Simulation summary

Task: estimate the optB88-vdW result for Al2PbS4 (I422, #97).
Answer: calculated energy band gap 2.18 eV

Task: estimate the revTPSS result for PtS (platinum(II) sulfide) (P42/mmc, #131) (-1% uniaxial strain along [100]).
Answer: calculated energy band gap 0.49 eV
In the lab, unstrained PtS (P42/mmc) shows a band gap of 0.64 eV (thermal gap).

Q: What does GFN1-xTB (tight binding) give for ordered W0.5Mo0.5S2 (P-6m2, #187) (-3% uniaxial strain along [11-20], other dimensions held) (remark: doubtful: it relaxed to a cell whose proportions differ from the given one's by over 8%; without LO-TO splitting)?
A: The ω_max(Γ) is 455 cm^-1.

Task: estimate the r2SCAN+SOC result for SnMg3S4 (P4/mmm, #123).
Answer: calculated energy band gap 0.00 eV

Q: What does DFT (LDA) give for Al4PAsSb2 (Cm)?
A: The ΔEf is -0.32 eV per atom.

Task: estimate the r2SCAN+rVV10 result for NbCrSr2O6 (C2/m, #12) (+2% uniaxial strain along [010]) (remark: not the ground state).
Answer: net magnetic moment μ 0.30 μB/atom

Task: estimate the DFT (r2SCAN) result for Au2RbCs5Br4 (C2, #5).
Answer: highest zone-center phonon frequency of the computed cell 82.01 cm^-1 and enthalpy of mixing ΔH_mix from the Immm end members Rb3AuBr2 and Cs3AuBr2 2.095 meV/atom

Task: estimate the DFT (r2SCAN) result for Ba4SbI4Cl (Immm).
Answer: conduction-band effective mass 0.50 m_0

Q: What does DFT-PBEsol give for Zr2SiGeO8 (I-4m2, #119) (+2% biaxial strain in the (110) plane, other dimensions held)?
A: The static dielectric constant ε0 is 16.3.

Task: estimate the PET-OMat-S (machine-learned potential) result for Ca4N2ClI (R-3m, #166).
Answer: average volume per atom 21.3 A^3/atom

Q: What does r2SCAN+D3(BJ)-ATM give for AuCs5Br4 (I4/mmm, #139)?
A: The lowest zone-center optical phonon frequency (negative if imaginary) is 11.86 cm^-1, the orientationally averaged electronic relative permittivity εr,∞ is 2.699, the polarization-averaged long-wavelength refractive index is 1.643 and the ne − no is -0.019.

Task: estimate the DFT-PBEsol result for IrLiRb2I6 (P-3m1, #164) (at 1 GPa).
Answer: calculated direct gap Eg,dir 1.297 eV

Task: estimate the DFT-PBEsol result for ScAuZnAl (F-43m) (remark: without LO-TO splitting).
Answer: ω_max(Γ) 241 cm^-1

Task: estimate the DFT (r2SCAN) result for TiNbTa (Imma, #74) (on the lattice of TaNbMn) (remark: without LO-TO splitting).
Answer: ω_max(Γ) 411 cm^-1

Task: estimate the hybrid DFT (HSE06) result for Cd2Sn2AsSb3 (C2).
Answer: average volume per atom 33.0 A^3/atom

Q: What does DFT-PBEsol give for MgLaAg2Cu2 (P-3m1) (on the lattice of MgLaAg2Zn2) (remark: without LO-TO splitting)?
A: The ω_max(Γ) is 210 cm^-1.

Q: What does PET-MAD-S 1.6 (machine-learned potential) give for MoSi2-type PdTi2 (-1.5% biaxial strain in the (110) plane)?
A: The average volume per atom is 15.7 A^3/atom.
Experimentally, unstrained PdTi2 (I4/mmm) has a volume of 16.00 Å³/atom (diffraction).

Q: What does TASK give for Al2Ag2SSe3 (C2, #5)?
A: The calculated direct gap Eg,dir is 2.973 eV.

Task: estimate the DFT-PBEsol result for TiIrCoAl (F-43m).
Answer: average volume per atom 13.2 A^3/atom

Task: estimate the DFT-PBEsol result for CuRbS (I4/mmm, #139).
Answer: conduction-band effective mass 0.61 m_0

Task: estimate the DFT (r2SCAN) result for Sn3HgPb2Se6 (C2/m, #12).
Answer: calculated energy band gap 0.24 eV

Task: estimate the DFT (r2SCAN) result for BiCo4Mn4Sb3 (P-43m, #215) (on the lattice of Mn4Rh4BiSb3) (remark: doubtful: the cells may be in different spin or electronic states, so their differences needn't come from the stated change).
Answer: largest on-site spin moment 4.123 μB

Q: What does hybrid DFT (HSE06) give for MnGaGe (P4/nmm) (remark: without LO-TO splitting)?
A: The ω_max(Γ) is 241 cm^-1.

Task: estimate the rVV10 result for 1T-TiS2 (P-3m1) (+3.6% shear strain between [1-100] and [11-20]).
Answer: lowest zone-center optical phonon frequency (negative if imaginary) 104.0 cm^-1

Task: estimate the DFT (r2SCAN) result for ZnBi2F8 (C2/m).
Answer: conduction-band effective mass 1.17 m_0

Task: estimate the PBEsol+DMFT result for IrCr3Zr2 (R-3m, #166).
Answer: calculated energy band gap 0.00 eV

Task: estimate the PET-OMat-S+D3(BJ) (machine-learned potential) result for TeS2 (tellurium disulfide) (R-3m, #166).
Answer: average volume per atom 24.5 A^3/atom

Q: What does DFT-PBEsol give for Sc2AsTe (P63/mmc, #194) (-3% biaxial strain in the (0001) plane)?
A: The average volume per atom is 21.2 A^3/atom.

Q: What does DFT-PBEsol give for MgGeO3 (magnesium metagermanate) (R32, #155)?
A: The conduction-band effective mass is 0.30 m_0.

Q: What does DFT-PBEsol give for Cu2PdSc2 (I4/mmm, #139)?
A: The ΔEf is -0.50 eV per atom.

Task: estimate the hybrid DFT (HSE06) result for CaS3 (calcium trisulfide) (Aea2, #41).
Answer: calculated direct gap Eg,dir 2.042 eV

Q: What does DFT-PBEsol give for In3GaTeSe3 (Pm) (remark: doubtful: it relaxed to a cell whose proportions differ from the given one's by over 8%)?
A: The static dielectric constant ε0 is 29.2.